Simulation summary

Task: estimate the r²SCAN result for Ru4Pt3 in P-3m1 (spin polarisation off).
Answer: volume per atom 14.3 Å³ per atom

Task: estimate the r²SCAN result for Au2TiAl in Fm-3m.
Answer: volume per atom 16.5 Å³ per atom

Q: What does r²SCAN give for FeRh3 in P-6m2?
A: The volume per atom is 13.5 Å³ per atom.

Q: What does r²SCAN give for Ti3Ir3Al2 in P4/mmm?
A: The volume per atom is 14.9 Å³ per atom.

Task: estimate the r²SCAN result for YAlCO in P63mc.
Answer: volume per atom 13.4 Å³ per atom

Q: What does r2SCAN+rVV10 give for ZrSeS in P21/m?
A: The volume per atom is 24.4 Å³ per atom.

Q: What does r2SCAN+rVV10 give for lead monosulfide in Cmcm?
A: The volume per atom is 25.9 Å³ per atom.
In the lab, PbS (Fm-3m) shows a volume of 25.98 Å³/atom (200 K, diffraction).

Task: estimate the r²SCAN result for TiCrC2 in P63/mmc.
Answer: volume per atom 9.1 Å³ per atom